We ran PET-OMAD-S (machine-learned potential) on SnAgY (space group P-6m2) and found that its compression modulus is 72 GPa. When VCu3 (space group Fm-3m) is calculated with hybrid DFT (HSE06), the compression modulus is 159 GPa. When Cu3VS3Se (space group R3m) is calculated with DFT (PBEsol), the compression modulus is 48 GPa. We ran DFT (PBEsol) on InB4P4Sb (space group I-4) and found that its compression modulus is 127 GPa. When Al3GaCo4 (space group Pmmm) is calculated with DFT (PBEsol), the compression modulus is 196 GPa. When ZnAu5Ca (space group I-4m2) is calculated with DFT (PBEsol), the compression modulus is 121 GPa. When GaPtNiCa2 (space group Imm2) is calculated with MACE-MPA-0 (machine-learned potential), the compression modulus is 62 GPa. We ran PET-MAD-S 1.6 (machine-learned potential) on CsN3 (space group R-3m) and found that its compression modulus is 12 GPa. In experiments on CsN3 (I4/mcm), the bulk modulus is 18 GPa (powder, 295 K, synchrotron XRD in a diamond anvil cell). We ran DFT (PBEsol) on GaCdSc (space group P-6m2) and found that its compression modulus is 83 GPa. We ran DFT (LDA) on NbZnF6 (space group P312) and found that its compression modulus is 64 GPa. When In6NP4As (space group P3m1) is calculated with DFT (PBEsol), the compression modulus is 69 GPa. When PtSrBaO3 (space group C2/m) is calculated with MACE-MPA-0 (machine-learned potential), the compression modulus is 90 GPa.